formula	space group	system	functional	remark	result	measured
In2WO7	C2/c	-	r²SCAN+rVV10	-	largest atomic moment 0.56 μB; magnetisation 0.00 T; lead of parallel spins over the best other order -1 meV per magnetic atom	-
Na4MoO4	No. 63	-	r2SCAN	-	bulk modulus 60 GPa	-
BeCN2	No. 185	-	HSE06	-	computed band gap 3.4 eV	-
germanium	No. 88	-	r2SCAN	-	computed band gap 0.0 eV	-
BAsO3Se	No. 1	-	r²SCAN+rVV10	-	magnetic moment 0.0 μB/atom	-
cupric oxide	No. 84	-	r2SCAN	-	largest atomic moment 0.62 μB; magnetisation 0.00 T	CuO (monoclinic tenorite, AF1 collinear AFM phase, C2/c): ordered moment = 0.68 μB (for Cu, neutron diffraction)
Ge2WO5	No. 9	-	r2SCAN	-	formation energy -1.8 eV/atom	-
TiO2	Pn-3m	(110) surface	r2SCAN	perhaps lowered by a distortion	surface energy 0.5 J/m2	TiO2 (rutile, P42/mnm): mean surface energy = 2.2 J/m² (surface enthalpy)
iron oxyhydroxide	No. 26	-	r²SCAN+U+rVV10	-	computed least direct gap 2.78 eV	-
SnMoSe5	No. 1	-	r²SCAN+rVV10	-	volume 25 Å³/atom	-
InGeTe3	No. 162	-	r²SCAN+rVV10	-	bulk modulus 27 GPa	-
Mn22GaB6	Imm2	-	r2SCAN	-	bulk modulus 105 GPa	-